Calculated properties

We ran rev-vdW-DF2 on alpha-PbO (P4/nmm) and found that its volume is 20.5 Å3/atom. When it is measured, the volume is 19.67 Å³/atom (182 K, diffraction).
We ran PBE on Tl9Sb2AsS9 (#156) and found that its volume is 30.1 Å3/atom.